Computed values

When the (101) facet of AuGaSe₂ (I4̄2m, no. 121) (d_slab = 10.3 Å) is calculated with HSE06, the calculated smallest direct gap is 2.606 eV.

We ran HSE06 on the (110) facet of Rh₂CuAl₃ (P4/mmm, no. 123) (d_slab = 8.3 Å) and found that its work function is 4.70 eV.

We ran r2SCAN+rVV10 on V₃TeSe (Cmcm, no. 63) and found that its density of states within about 0.4 eV of the Fermi level is 0.735 states/eV per atom.

When neutral Ag_Zn in Ag₃ZnAl₆ (P3̄m1, no. 164) (relative to the pure elements, supercell of 40 atoms) is calculated with GGA-PBEsol, the defect formation energy is -0.24 eV.

We ran GGA-PBEsol on W₂Pt₄Ni₃ (C2/m, no. 12) and found that its lowest optical phonon at the zone centre (negative if imaginary) is 80.07 cm⁻¹.

When the (110) facet of TaPtZn₂ (P4mm, no. 99) (d_slab = 8.0 Å) is calculated with HSE06, the work function is 4.49 eV.

When neutral Vac_V (site 1 of 8) in V₂IrCoSi₂ (Pm, no. 6) (relative to the pure elements, supercell of 48 atoms) is calculated with r²SCAN, the defect formation energy is 4.40 eV.

When Sn_V in A15 V₃Pd (1 in every 24 substituted) is calculated with SCAN+rVV10, the density of states within about 0.4 eV of the Fermi level is 1.121 states/eV per atom.

We ran r²SCAN on ScIn₂Al₂N₅ (Cm, no. 8) and found that its bulk modulus is 165 GPa.

When Pt_Mo in wolframite-type nickel molybdate (1 in every 4 substituted) is calculated with GGA-PBEsol, the net spin moment of the cell is 6 μB and the largest spin moment on one atom is 1.169 μB.

When eta-manganese(II) nitride is calculated with r²SCAN, the density of states within about 0.4 eV of the Fermi level is 0.317 states/eV per atom and the largest spin moment on one atom is 3.516 μB. Measurements on Mn3N2 (I4/mmm) find an ordered moment of 3.4 μB (for Mn, 11 K, neutron powder diffraction).

We ran MACE-MPA-0 (machine-learned potential) on neutral V_Al (next to 6 Al and 6 Nb) in Nb₃WAl₂C₂ (P3m1, no. 156) (relative to the pure elements, supercell of 32 atoms) and found that its defect formation energy is 2.49 eV.